DFT results

formula & symmetry & case & experiment & method & remark & result \\
\hline
K$_2$VBr$_6$ & #225 & - & - & r2SCAN & - & maximum atom-resolved spin moment 1.207 Bohr magnetons \\
Cs$_4$NiAs$_2$ & #166 & - & - & PBEsol & - & maximum atom-resolved spin moment 0.895 Bohr magnetons \\
HfNb$_2$Cr$_2$N$_5$ & #160 & - & - & HSE06 & - & maximum atom-resolved spin moment 2.619 Bohr magnetons \\
Cr2AlInSe6 & Cm & - & - & MS-B86bl & - & maximum atom-resolved spin moment 3.103 Bohr magnetons \\
Ba3Er2O5Cl2 & I4/mmm & - & - & r2SCAN & - & maximum atom-resolved spin moment 2.923 Bohr magnetons \\
Pb$_2$As$_3$O$_6$Br & #11 & Si$_\text{As}$ (site 1 of 3), 1 in every 12 substituted & - & HSE06 & doubtful: differences from other cells or methods may come from unequal k-meshes, smearings or other settings & maximum atom-resolved spin moment 0.141 Bohr magnetons \\
LiLa$_2$FeO$_6$ & #148 & - & - & PBEsol+U & not the ground state & maximum atom-resolved spin moment 2.739 Bohr magnetons \\
double perovskite NaLa$_2$RuO$_6$ & - & - & ordered moment 1.87 μB (monoclinic double perovskite, for Ru, 4 K, neutron powder diffraction) & r²SCAN+D3(BJ) & not the ground state & maximum atom-resolved spin moment 1.773 Bohr magnetons \\
Y$_6$CoBr$_{10}$ & #2 & - & - & HSE06 & - & maximum atom-resolved spin moment 1.197 Bohr magnetons \\
(110) MnGa$_2$O$_4$ surface & #12 & 5.7 Å thick film & - & HSE06 & not the ground state & maximum atom-resolved spin moment 4.286 Bohr magnetons \\
CoGeO3 & C2/c & - & ordered moment 4.39 μB (single crystal, for Co, 3 K, single-crystal neutron diffraction) & r²SCAN+rVV10 & - & maximum atom-resolved spin moment 2.644 Bohr magnetons \\
rutile MoO2 & P42/mnm & (110) surface, 6.5 Å film & - & HISS & - & maximum atom-resolved spin moment 1.277 Bohr magnetons \\
Ba$_3$NiGe$_2$O$_8$ & #164 & - & - & SOGGA & - & maximum atom-resolved spin moment 1.586 Bohr magnetons \\
SrGa2B2O7 & R32 & Ge substituting for Ga, 25% Ge & - & TASK & - & maximum atom-resolved spin moment 0.373 Bohr magnetons \\
Cs4HClBr2 & P2/m & Te substituting for Br (site 2 of 2), 1 in 8 & - & HSE06 & doubtful & maximum atom-resolved spin moment 0.813 Bohr magnetons \\
Rb$_2$MnF$_5$ & #123 & - & ordered moment 3.3 μB (for Mn, give or take 0.1, by neutron diffraction, on a powder) & WC & - & maximum atom-resolved spin moment 3.281 Bohr magnetons \\
ordered Cs$_{0.75}$Rb$_{0.25}$Br & #65 & Te$_\text{Br}$ (next to 5 Cs and 1 Rb), 1 in every 16 substituted & - & vdW-DF2 & doubtful: differences from other cells or methods may come from unequal k-meshes, smearings or other settings & maximum atom-resolved spin moment 0.412 Bohr magnetons \\
(100) GdF$_3$ surface & #62 & 9.8 Å thick film & - & N12 & - & maximum atom-resolved spin moment 6.782 Bohr magnetons \\
RbGdO2 & R-3m & - & - & MS1 & - & maximum atom-resolved spin moment 6.821 Bohr magnetons \\
(110) CoCrO$_4$ surface & #63 & 4.5 Å thick film & - & HSE06 & - & maximum atom-resolved spin moment 2.692 Bohr magnetons \\
(11$\bar{2}$0) LiRaFeF$_6$ surface & #149 & 8.0 Å thick film & - & HISS & - & maximum atom-resolved spin moment 4.308 Bohr magnetons \\
zincblende TiC & #216 & neutral Cu$_\text{i}$, 54-atom supercell & - & PBEsol & doubtful & maximum atom-resolved spin moment 0.000 Bohr magnetons \\
ordered Cd$_{0.5}$Zn$_{0.5}$Te & #115 & neutral Cd$_\text{Te}$ (next to 4 Cd), 32-atom supercell & - & r2SCAN & doubtful & maximum atom-resolved spin moment 0.218 Bohr magnetons \\
Hf$_3$ZrS$_6$Se$_2$ & #156 & neutral Va$_\text{S}$ (site 3 of 6), 48-atom supercell & - & TASK & - & maximum atom-resolved spin moment 0.340 Bohr magnetons \\
Mg16PSe15 & Imm2 & - & - & PBEsol+SOC & - & maximum atom-resolved spin moment 0.294 Bohr magnetons; largest orbital moment magnitude on any atom 0.001 Bohr magnetons \\
In$_{17}$BiAs$_{18}$ & #160 & - & - & r2SCAN & doubtful & maximum atom-resolved spin moment 0.024 Bohr magnetons \\
Zr3Co2Au & P4/mmm & - & - & LDA & - & maximum atom-resolved spin moment 0.000 Bohr magnetons \\
Rb4Cl3Br & I4/mmm & S substituting for Cl (site 1 of 2), 1 in 15 & - & DD-r²SCANH & doubtful: differences from other cells or methods may come from unequal k-meshes, smearings or other settings & maximum atom-resolved spin moment 0.514 Bohr magnetons \\
(11$\bar{2}$0) ilmenite-type NiTiO$_3$ surface & - & 10.0 Å thick film & - & PBEsol & not the ground state & maximum atom-resolved spin moment 1.519 Bohr magnetons \\
(11$\bar{2}$0) CoNi$_3$Cu$_4$ surface & #160 & 3.7 Å thick film & - & PBEsol & - & maximum atom-resolved spin moment 1.906 Bohr magnetons \\
Ba$_4$Mn$_3$NiAs$_4$N$_2$ & #1 & - & - & HSE06 & doubtful & maximum atom-resolved spin moment 4.143 Bohr magnetons \\
Mn2AuN & R-3m & (11-20) surface, 7.2 Å film & - & HISS & - & maximum atom-resolved spin moment 3.722 Bohr magnetons \\